Simulation summary

optB88-vdW gives the point defect Al_Si in NiCoSi₄ (space group P4/mmm) ((001)-oriented, in-plane biaxial strain of -1%, 1 of 16 sites doped) (remark: doubtful: it includes the strain energy of another functional's geometry) a substitution energy of -0.43 eV.
PET-OMat-S (machine-learned potential) gives Hg₃MgTe₄ (space group P-43m) a volume of 36.3 Å³/atom.
PBEsol gives NaK₄Cl₅ (space group I4/m) a lattice constant a of 9.631 Å, a lattice constant c of 6.135 Å, a density of 2.081 g/cm³, a mean distance to the nearest neighbour of 2.951 Å and a shortest distance between two atoms of 2.879 Å.
r2SCAN gives cubic cadmium selenide (space group F-43m) a hole mass (harmonic mean over directions) of 0.228 m_e, a shear modulus (Hill average) of 15.17 GPa, a Young's modulus (Hill average) of 41.50 GPa, an elastic constant C11 of 63.52 GPa, an elastic constant C12 of 46.52 GPa and an elastic constant C44 of 22.36 GPa. When CdSe (F-43m) is measured, the Young's modulus is 53 GPa (film, on GaSb (211)B substrate, nanoindentation). When CdSe (P63mc) is measured, the hole mass is 0.6 m_e (density-of-states) and the shear modulus is 15.3 GPa.
LDA predicts that the (101) surface plane of CuAl2-type diiron boride (4.8 Å thick film) has a work function of 4.32 eV. When Fe2B (I4/mcm) is measured, the work function is 3.3 eV.
HSE06@PBE gives SiGeCO6 (space group P2) a calculated band gap of 6.40 eV.
PET-OMat-S (machine-learned potential) gives PtZrGe (space group F-43m) a formation energy of -1.01 eV/atom.
PET-MAD-S 1.6 (machine-learned potential) gives Li3TlTe2Se (space group P4/mmm) (remark: doubtful: the cell and its end members may not have kept one structure) an energy of mixing from Li3TlTe3 and Li3TlSe3 in the Pm-3m structure of 21.12 meV/atom.
PBE predicts that the (010) surface plane of Pb₅SSe₄ (space group Immm) (12.4 Å thick film) has an electron affinity of 3.45 eV.
PBEsol predicts that the point defect Li_Cr× in Li₃CrO₄ (lithium chromate(V)) (space group Pmn2₁) (32 atoms/cell) has a net spin moment of the cell of 0.999 μB and a largest spin moment on one atom of 0.544 μB.
PBEsol predicts that the (001) surface plane of InBi (indium bismuthide) (space group P4/nmm) (14.6 Å thick film) has a calculated band gap of 0.00 eV.
r²SCAN+rVV10 predicts that a 2D slab of Al₂TeSe (space group R3m) (1-layer slab) (remark: doubtful) has an electron affinity of 3.60 eV.
PBE gives TiZrSr₂O₆ (space group P4mm) a density of 5.016 g/cm³, a mean distance to the nearest neighbour of 2.094 Å, a lattice constant a of 5.696 Å, a lattice constant c of 4.187 Å and a mean distance from Sr to its 12 nearest neighbours of 2.896 Å.
PBE predicts that the (0001) surface plane of Fe₂S₃ (ferric sulfide) (space group R-3c) (4.6 Å thick film) (remark: doubtful) has a work function of 5.34 eV.
r2SCAN gives the (100) surface plane of AlGa₂As₃ (space group Imm2) (10.0 Å thick film) a surface energy of 0.77 J/m2.
LAK gives the (11-20) surface plane of Al₂NP (space group P3m1) (8.7 Å thick film) (remark: doubtful: it includes the strain energy of another functional's geometry) a surface energy of 0.38 J/m2.
PBEsol gives Au₃RbK₂Sb₂ (space group R3m) a mean electron effective mass of 0.23 m_e.
optB88-vdW predicts that LuLaN₂ (space group P4/mmm) has a volume of 16.3 Å³/atom.
HSE06 gives the point defect Vac_Pb× (site 2 of 2) in Pb₂ZrTiO₆ (PZT 50/50) (space group P4mm) (30 atoms/cell) a calculated widest gap near the Fermi level of 1.685 eV and a calculated gap between filled and empty levels of 1.393 eV.
PBE predicts that the (110) surface plane of zircon-type hafnium orthosilicate (11.7 Å thick film) has an electron affinity of 3.37 eV.
BLYP predicts that a film, in (111) orientation, of IrSi₂ (thickness ~10 Å, Ge replacing the outermost Si atoms) (remark: doubtful) has a work function of 4.13 eV.
PBE predicts that Ga4AlAs5 (space group Cm) has a calculated smallest direct gap of 0.453 eV. In the lab, Al0.2Ga0.8As (alloy, F-43m) shows a band gap of 1.76 eV (film, low temperature, -400 mV bias, photocurrent onset).
PBEsol gives the point defect In_Pd in L10 AuPd (substitution level 1/16) a density of states within about 0.4 eV of the Fermi level of 0.589 states/eV per atom.
WC gives the (11-20) surface plane of NaFeO₂ (sodium ferrite) (space group R-3m) (5.7 Å thick film) a calculated band gap of 0.00 eV.
PBE gives the (100) surface plane of RuCS (space group Pmn2₁) (7.1 Å thick film) a surface energy of 0.83 J/m2.
PET-OMAD-S+D3(BJ) (machine-learned potential) gives PdRbCsBr₃Cl₃ (space group C2) a formation energy of -1.31 eV/atom.
PBEsol gives the point defect Nb_Ta in a sheet of TaS₂ (tantalum(IV) sulfide) (dopant: Nb, 14.3%) a work function of 5.21 eV.
r2SCAN predicts that the (10-10) surface plane of CoAl (cobalt aluminide) (space group R-3m) (6.2 Å thick film) (remark: doubtful) has a work function of 4.38 eV.
LDA predicts that a 2D slab of FePS₃ (iron phosphorus trisulfide) (space group C2/m) (2-layer) has a work function of 5.41 eV. Measurements on FePS3 (monoclinic layered, C2/m) find a work function of 5.35 eV ((001) face, ARPES secondary electron cutoff).
PBE predicts that a (001) film of TaSi2 (about 8 Å thick, with Al for the outermost Si) has a work function of 3.09 eV.
HSE06 gives AlAs (aluminum arsenide) a calculated band gap of 2.18 eV. When it is measured, the band gap is 2.16 eV.
revPBE+D3(BJ) predicts that Al₃Ga₃AsP₅ (space group Cm) (remark: doubtful: it includes the strain energy of another functional's geometry) has a formation energy of -0.42 eV/atom.